Computed values

When In3ZnAsSe4 (space group P1, no. 1) (P1 atomic arrangement with 39% mixed pairs) is calculated with r2SCAN meta-GGA, the formation energy per atom is -0.66 eV atom⁻¹.
We ran r2SCAN meta-GGA on C10H10FeN4O10 (space group P-1) (at 4.5 GPa) and found that its magnetization M is 0.11 μB per atom.
When FeRbF6 (space group R-3, no. 148) is calculated with r2SCAN meta-GGA, the average volume per atom is 14.6 A^3/atom.
We ran DFT (PBEsol) on CuAgPtFe (space group I-4m2, no. 119) and found that its average volume per atom is 13.7 A^3/atom.
When Ca2PdPt5Al4 (space group Cmmm) is calculated with DFT-LDA, the formation energy per atom is -1.04 eV atom⁻¹.
We ran r2SCAN+rVV10 on InGeTe3 (space group P-31m, no. 162) ((0001) in-plane biaxial strain of +1%) and found that its average volume per atom is 32.4 A^3/atom.
When Al2Cu6CoRu3 (space group Cm, no. 8) (uniaxially strained by +3% along [010]) is calculated with DFT (PBEsol), the average volume per atom is 12.3 A^3/atom.
When Mn2CoPb (space group F-43m) is calculated with DFT (PBEsol), the formation energy per atom is 0.46 eV atom⁻¹.
We ran optB88-vdW on AuAlSiSe4 (space group I-4) and found that its average volume per atom is 24.7 A^3/atom.
We ran HSE06 hybrid DFT on ordered Hf0.25Zr0.75CoPtIn (space group P-43m, no. 215) (parallel spins) and found that its calculated band gap is 0.00 eV.
When Rb4Al5In (space group Imm2) (+2% biaxial strain in the (001) plane, other dimensions held) is calculated with OFR2, the calculated min. direct gap is 0.392 eV.
We ran GAM on CuS2O7 (space group P-1, no. 2) and found that its magnetization M is 0.10 μB per atom.
We ran DFT (PBEsol) on AgAu8In3 (space group R3m) and found that its average DOS within approximately ±0.4 eV of the Fermi level is 0.425 states/eV per atom.
We ran r2SCANh on LuBiC3N6 (space group R3) (-1% biaxial strain in the (0001) plane) and found that its calculated band gap is 3.80 eV.
When C18H10Cl2O2S2 (space group P21/c) is calculated with r2SCAN+D3(BJ), the hole conductivity effective mass (directional harmonic mean) is 2.882 m0.
We ran SevenNet-0 (machine-learned potential) on Al4Ag2PtCo (space group P4mm, no. 99) and found that its c11 is 135.7 GPa, its c12 is 103.0 GPa, its c13 is 95.51 GPa, its c33 is 129.6 GPa and its c44 is -1.25 GPa.
We ran ωB97X on PbRb2Te2 (space group Ibam, no. 72) ((001) in-plane biaxial strain of +1.5%) and found that its calculated min. direct gap is 5.479 eV.
We ran MACE-MPA-0 (machine-learned potential) on ordered Si0.125Ge0.875 (space group P-4m2, no. 115) (uniaxially strained by -1.5% along [001]) and found that its average volume per atom is 22.8 A^3/atom.
When PbGe3SSe3 (space group Cm, no. 8) (uniaxially strained by -1.5% along [010]) is calculated with MACE-MPA-0 (machine-learned potential), the strain energy is 0.658 meV atom⁻¹ and the stress along the uniaxial loading direction (positive for tension) is -0.565 GPa.
When WTa3CN2 (space group Imm2, no. 44) is calculated with revTPSS, the average DOS within approximately ±0.2 eV of the Fermi level is 0.312 states/eV per atom.
We ran DFT (PBEsol) on CoRh5 (space group P-3m1, no. 164) ((0001) in-plane biaxial strain of -0.5%) and found that its strain component in the direction normal to (0001) is 0.268 %.
When Sn2CsBr5 (space group I4/mcm, no. 140) (+3% strain along the [110] axis, no transverse cell relaxation) is calculated with r2SCAN meta-GGA, the calculated min. direct gap is 2.858 eV. In the lab, unstrained Sn2CsBr5 (I4/mcm) shows a band gap of 3.3 eV (powder, diffuse reflectance).
When A15 SnZr3 is calculated with AM05, the average DOS within approximately ±0.2 eV of the Fermi level is 1.379 states/eV per atom.
We ran optB88-vdW on VSrF6 (space group R-3m, no. 166) (collinear AFM, moments changing sign from one (10-10) plane to the next) and found that its magnetization M is 0.00 μB per atom.